Computed values

Crystal  Space group  Case  expt.  Method  Remark  Result
spinel CdYb₂S₄  -  -  a = 11.04 Å (spinel)  HSE06+D3  -  lattice parameter a 10.976 Å
spinel Fe₂GeO₄  -  r2SCAN+U relaxed structure  optical gap = 2.3 eV (spinel, single crystal, approximate, optical absorption edge)  G0W0 from r2SCAN+U  -  calculated energy band gap 1.97 eV
MnSiO3  P21/c  -  -  revPBE  in its own antiferromagnetic order  net spin moment 0.00 μ_B/atom
Ni₁₃Nd₃B₂  P6/mmm  -  volume = 13.14 Å³/atom (diffraction)  vdW-DF-cx  -  average volume per atom 12.9 Å^3/atom
wurtz-stannite ZnCu₂SiS₄  -  -  -  vdW-DF3-opt2  -  E_form -0.60 eV/atom
δ-NaAsSe₂  -  -  a = 5.83, b = 24.27, c = 11.82 Å (diffraction, on the paper's own axes)  PBE+D3  -  lattice parameter a 5.747 Å; lattice parameter b 23.784 Å; unit-cell parameter c 11.653 Å
Ni₂LuB₂C  I4/mmm  -  -  BLYP  -  average volume per atom 11.0 Å^3/atom
monoclinic NiP₂  -  -  optical gap = 0.73 eV (298 K)  HSE06+D3  D3 may have made this false  calculated lowest direct bandgap 1.25 eV
SnGeS₃  P2₁/c  -  band gap = 2.23 eV  PBE0  -  calculated energy band gap 3.24 eV
AuI  P4₂/ncm  -  volume = 32.48 Å³/atom (diffraction)  SCAN  -  average volume per atom 33.4 Å^3/atom
Ca4LaO(BO3)3  Cm  -  -  rev-vdW-DF2  -  E_form -3.15 eV/atom
demicheleite-(Cl) (BiSCl)  Pnma  -  formation enthalpy = -207.5 kJ/mol (powder, 298 K, decomposition pressure measurements)  PBE0  it relaxed far from the starting structure  E_form -0.69 eV/atom
rock-salt TmTe  -  4f states included as valence states  C11 = 102 GPa, C12 = 6 GPa  PBE0  -  G_iso 26.6 GPa; polycrystalline elastic modulus E 64.7 GPa; isotropic Poisson's ratio 0.217; elastic modulus C11 93.3 GPa; elastic modulus C12 10.5 GPa; elastic modulus C13 10.5 GPa
GaTlTe₂  I4/mcm  -  -  B3LYP  -  E_form -0.48 eV/atom
rock-salt MnO  Fm-3m  -  volume = 10.97 Å³/atom (diffraction)  r2SCANh  -  average volume per atom 10.8 Å^3/atom
half-Heusler BiPdGd  -  -  -  r²SCAN  -  average volume per atom 25.4 Å^3/atom
Ag₈GeS₆  Pna2₁  -  formation enthalpy = -287.9 kJ/mol (powder, 298 K, EMF with Ag4RbI5 solid electrolyte)  PBE+D3  -  E_form -0.14 eV/atom
monoclinic GeP  C2/m  -  volume = 20.75 Å³/atom (90 K, diffraction)  revPBE  it relaxed far from the starting structure  average volume per atom 33.6 Å^3/atom
pyrochlore La2Hf2O7  Fd-3m  -  -  PBE+D3  -  average volume per atom 14.2 Å^3/atom
BaN₆  P2₁/m  -  -  HSE  -  calculated lowest direct bandgap 5.12 eV
Cr2AlC MAX phase  P63/mmc  -  -  revPBE+D3  -  average volume per atom 10.7 Å^3/atom
alpha-AlTi₃C₂  -  -  shear modulus = 124 GPa, Young's modulus = 288 GPa (ceramic)  r²SCAN  -  G_iso 137 GPa; polycrystalline elastic modulus E 324 GPa; elastic modulus C11 379 GPa; elastic modulus C12 79.8 GPa; elastic modulus C13 70.2 GPa; elastic modulus C33 314 GPa
B2 AlPd  Pm3̄m  -  AlPd (phase not stated): formation enthalpy = -185 kJ/mol  HSEsol  -  E_form -1.05 eV/atom
monoclinic ZrO₂  P2₁/c  -  -  BEEF-vdW  -  elastic modulus C33 245 GPa; elastic modulus C44 70.0 GPa; elastic modulus C66 113 GPa
ZnO  -  -  volume = 11.90 Å³/atom (298 K, diffraction)  SCAN  -  average volume per atom 11.8 Å^3/atom
Cu₁₂Sb₄S₁₃  I4̄3m  -  -  r²SCAN  -  atomization energy per atom 3.59 eV/atom
Ca₅B₃O₉F  Cm  -  volume = 12.59 Å³/atom (diffraction)  revPBE+D3  -  average volume per atom 12.7 Å^3/atom
pyrochlore Ti₂Yb₂O₇  -  -  -  B3LYP  -  calculated lowest direct bandgap 3.62 eV
huebnerite WMnO₄  -  -  -  BLYP  -  G_iso 42.2 GPa; polycrystalline elastic modulus E 112 GPa; isotropic Poisson's ratio 0.329; elastic modulus C11 173 GPa; elastic modulus C12 63.2 GPa; elastic modulus C13 85.4 GPa
NaMnF3  Pnma  -  -  r2SCAN+D3  -  spin magnetic moment of Mn 4.21 μ_B
CdI2-type TiCl2  P-3m1  -  -  AM05  it relaxed far from the starting structure  net spin moment 0.00 μ_B/atom
AlTi₂N MAX phase  -  -  shear modulus = 112 GPa (ultrasonic pulse echo), Young's modulus = 286 GPa (MAX phase, hexagonal), Poisson's ratio = 0.18 (MAX phase, hexagonal)  rev-vdW-DF2  -  G_iso 121 GPa; polycrystalline elastic modulus E 289 GPa; isotropic Poisson's ratio 0.199; elastic modulus C11 317 GPa; elastic modulus C12 70.1 GPa; elastic modulus C13 93.6 GPa